First-principles data

Hg1 Mg2 Se5 Zn2 (No. 160), (11-20) facet, 4.1 Å film by HSE06 hybrid DFT → calculated smallest direct gap 3.088 eV
ordered Mg0.5Zn0.5Se (No. 31), (100) facet, 10.2 Å film by HSEsol → calculated smallest direct gap 3.162 eV
O2 Zr1 (No. 12), (001) facet, 13.0 Å film by HISS+SOC → calculated smallest direct gap 6.613 eV [lab value: bulk O2 Zr1 (monoclinic, P21/c): smallest direct gap = 5.3 eV (electron energy loss spectroscopy)]
Y2GeAs (Cmcm), (001) surface, 4.0 Å film by HSE06 hybrid DFT → calculated smallest direct gap 0.624 eV
B1 Mg3 N3 (No. 123), (110) facet, 8.7 Å film by TPSS → calculated smallest direct gap 1.103 eV
Ca1 Sn2 Te3 (No. 164), (10-10) facet, 7.7 Å film by HSE06 hybrid DFT → calculated smallest direct gap 0.929 eV
ordered PbSe0.75Te0.25 (No. 123), (110) facet, 6.2 Å film by HSE06 hybrid DFT → calculated smallest direct gap 1.673 eV
Cu2 Ge1 Hg1 S3 Te1 (No. 8), (010) facet, 11.9 Å film by HSE06 hybrid DFT → calculated smallest direct gap 1.618 eV
TiSiO4 (P-421m), (100) surface, 6.6 Å film by GW (G0W0@r²SCAN) → calculated smallest direct gap 5.117 eV
SrInAlTe4 (P4/nbm), (100) surface, 4.1 Å film by HSE12 → calculated smallest direct gap 2.760 eV
As2 O1 S2 (No. 1), freestanding sheet, 2 layers by HSE06+D3 → calculated smallest direct gap 2.658 eV
O2 Si1 (No. 14) by r²SCAN+D3(BJ)-ATM → calculated smallest direct gap 6.424 eV [lab value: O2 Si1 (P42/mnm): optical gap = 8.75 eV (single crystal, 290 K, optical absorption threshold)]
HgSe (Pnma), sheet, 2 layers by rVV10 → calculated smallest direct gap 0.481 eV [lab value: bulk HgSe (F-43m): band gap = 0.0 eV (zero-gap material)]
Pb4 S1 Se2 Te1 (No. 123), (110) facet, 9.2 Å film by HSE06 hybrid DFT → calculated smallest direct gap 0.905 eV
Ga1 O4 Ta1 (No. 109), (110) facet, 11.6 Å film by HSE06 hybrid DFT → calculated smallest direct gap 4.441 eV
K2 Pt1 Sb2 (No. 63), (010) facet, 14.5 Å film by HISS → calculated smallest direct gap 1.307 eV
SiS (Cmc21) by HISS → calculated smallest direct gap 1.215 eV
Br1 F6 K1 (No. 166) by r2SCAN meta-GGA → calculated smallest direct gap 4.121 eV
Cd1 S2 Se1 Zn2 (No. 160), (11-20) facet, 5.9 Å film by MVS → calculated smallest direct gap 3.167 eV
Ca3 H2 Pb1 (No. 63) by r2SCAN meta-GGA → calculated smallest direct gap 0.370 eV
O6 V2 Zn1 (No. 38) by HSE06 hybrid DFT → calculated smallest direct gap 3.324 eV [lab value: O6 V2 Zn1 (C2/m): smallest direct gap = 2.6 eV (powder, diffuse reflectance)]
double perovskite CaHe2ZrF6 by r²SCAN+D3(BJ)-ATM → calculated smallest direct gap 7.706 eV
Cd1 Hg2 Te5 Zn2 (No. 119), (100) facet, 6.7 Å film by HSE06 hybrid DFT → calculated smallest direct gap 1.701 eV
Br2 Li4 O1 (No. 139), (100) facet, 3.9 Å film by WC → calculated smallest direct gap 4.046 eV
Br5 Fr4 Rb1 (No. 71), (010) facet, 3.6 Å film by HSE06 hybrid DFT → calculated smallest direct gap 4.872 eV
Au1 C2 K1 (No. 123), (110) facet, 14.9 Å film by HSE12 → calculated smallest direct gap 3.127 eV
ordered CdS0.2Te0.8 (No. 160), (11-20) facet, 9.0 Å film by r2SCAN meta-GGA → calculated smallest direct gap 1.803 eV
SiSn (Pnnm) by HSEsol → calculated smallest direct gap 1.174 eV
RbK2Bi (P-6m2), (11-20) surface, 12.4 Å film by DFT (PBEsol) (remark: doubtful: the gap is so narrow that the bands may be crossed or inverted) → calculated smallest direct gap 0.202 eV
C3 Ge1 Si4 (No. 26), (110) facet, 8.6 Å film by HSE12 → calculated smallest direct gap 2.025 eV
Ga3 N1 P2 (No. 119), (100) facet, 3.6 Å film by HSE06 hybrid DFT → calculated smallest direct gap 2.025 eV
SrLaAuGe (F-43m), (110) surface, 5.3 Å film by HISS+SOC → calculated smallest direct gap 0.982 eV